Computed values

Formula & Symmetry & Case & lab value & Functional & Average volume per atom [Å^3/atom] \\
\hline
CdI2-type HfSe2 & - & +1% axial strain in the [0001] direction & - & PET-OMat-S+D3(BJ) (machine-learned potential) & 24.5 \\
monoclinic ZnCdMg2Se4 & #8 & - & - & DFT-LDA & 24.9 \\
Zn3PdAg & C2/c & at 7.5 GPa & - & PET-OMAD-S (machine-learned potential) & 13.6 \\
orthorhombic AlSc6N7 & #71 & - & - & HSE12s & 10.8 \\
monoclinic InB2AlP4 & #6 & - & - & HSE06 hybrid DFT & 17.0 \\
tetragonal ordered MgS0.8Te0.2 & #119 & (001) biaxial strain, ε = +2.25% & - & HSE06 hybrid DFT & 24.8 \\
Au2ZnSiTe4 & I-42m & - & - & LDA+U & 28.0 \\
orthorhombic BiIn2WO8 & #65 & - & - & r2SCAN meta-GGA & 13.0 \\
TaNb2Mo5 & I4/mmm & - & - & r2SCAN+SOC & 16.4 \\
tetragonal Al4GaN2P3 & #119 & (001) biaxial strain, ε = -1.6% & - & HISS+SOC & 15.3 \\
trigonal Al6As5N & #157 & - & - & r2SCAN meta-GGA & 20.1 \\
tetragonal Pt10RhIr & #139 & (001) biaxial strain, ε = +1.5% & - & HSE06 hybrid DFT & 15.0 \\
TiCuAg & P63/mmc & - & - & MS1 & 14.8 \\
ScTaIr2 & Pm & - & - & r2SCAN+SOC & 16.4 \\
monoclinic SnZr2S6 & #12 & - & - & r2SCAN+rVV10 & 23.1 \\
orthorhombic ZnMoV2 & #71 & - & - & DFT (PBEsol) & 13.6 \\
cubic AlBa3O & #221 & - & - & HSE06 hybrid DFT & 32.7 \\
rhombohedral ZnAuNiY & #160 & (0001) biaxial strain, ε = +2.25% & - & SevenNet-l3i5 (machine-learned potential) & 18.9 \\
orthorhombic Lu4PbBaO8 & #38 & - & - & CHGNet 0.3.0 (machine-learned potential) & 14.9 \\
cubic SnPd7 & #225 & - & - & HSEsol & 14.9 \\
orthorhombic HgCdSTe & #25 & - & - & HSE06 hybrid DFT & 30.3 \\
Hf2Al & Amm2 & - & - & r2SCAN meta-GGA & 20.2 \\
rock-salt GaTe & #225 & - & GaTe (C2/m): volume 29.94 Å³/atom (diffraction) & rMS-RPBEl & 25.1 \\
orthorhombic ordered Sc0.25Al0.75N & #38 & - & - & PET-OMAD-S (machine-learned potential) & 11.4 \\